| Formula | Space group | Method | Remark | Highest optical phonon frequency at Γ [cm-1] | experiment |
|---|---|---|---|---|---|
| monoclinic sodium metaantimonite | #15 | DFT (r2SCAN) | without LO-TO splitting | 605 | - |
| rhombohedral Ba2O6PbZr | #148 | DFT (r2SCAN) | without LO-TO splitting | 734 | - |
| orthorhombic F10Hg3O4STa2 | #43 | r2SCAN+rVV10 | without LO-TO splitting | 1189 | - |
| ZnIBr3 | Fddd | r2SCAN+rVV10 | without LO-TO splitting | 237 | - |
| monoclinic Co9Li3O18Y2 | #12 | DFT (r2SCAN) | without LO-TO splitting | 676 | - |
| cubic F6Ra2Zn | #225 | DFT (r2SCAN) | without LO-TO splitting | 452 | - |
| Ca2MgGaN3 | Cm | DFT (r2SCAN) | without LO-TO splitting | 661 | - |
| K2AuAs | Cmcm | DFT (r2SCAN) | without LO-TO splitting | 210 | - |
| orthorhombic AuNaTe | #63 | r2SCAN+rVV10 | without LO-TO splitting | 190 | - |
| monoclinic GeO5S | #15 | r2SCAN+D4 | without LO-TO splitting | 1174 | - |
| orthorhombic antimony selenide iodide | #62 | r2SCAN+rVV10 | without LO-TO splitting | 219 | SbSeI (Pnma): highest zone-centre phonon = 206 cm⁻¹ (film, Raman scattering) |
| monoclinic aluminium orthophosphate | #9 | r2SCAN+rVV10 | without LO-TO splitting | 1225 | - |
| Bi(CO3)(OH) | P212121 | hybrid DFT (HSE06) | without LO-TO splitting | 3696 | - |
| triclinic Se11Ta2Tl4 | #2 | r2SCAN+rVV10 | without LO-TO splitting | 286 | - |
| rock-salt copper monobromide | - | DFT (r2SCAN) | without LO-TO splitting | 34 | CuBr (F-43m): highest zone-centre phonon = 138 cm⁻¹ (single crystal, 80 K, Raman) |
| orthorhombic NbO6TlW | #46 | DFT (r2SCAN) | without LO-TO splitting | 975 | - |
| LaB3C3 | Pm-3n | DFT (r2SCAN) | without LO-TO splitting | 901 | - |
| 2H-gallium monoarsenide | - | hybrid DFT (HSE06) | without LO-TO splitting | 268 | GaAs (P63mc): highest zone-centre phonon = 267 cm⁻¹ (nanostructure, Raman scattering at room temperature) |
| monoclinic lithium trifluoroberyllate | #9 | r2SCAN+rVV10 | without LO-TO splitting | 977 | - |
| tetragonal AuKSe2 | #127 | r2SCAN+rVV10 | without LO-TO splitting | 227 | highest zone-centre phonon = 231 cm⁻¹ (far-infrared absorption) |
| NdAgTi2O6 | Cmcm | DFT (r2SCAN) | without LO-TO splitting | 804 | - |
| monoclinic lanthanum orthotantalate | - | DFT (r2SCAN) | without LO-TO splitting | 866 | highest zone-centre phonon = 832 cm⁻¹ (polycrystal, 97.5% dense, infrared reflectivity fit) |
| orthorhombic FO6P2Y | #63 | DFT (r2SCAN) | without LO-TO splitting | 1322 | - |
| β-salt of tartar | - | DFT (r2SCAN) | without LO-TO splitting | 1422 | - |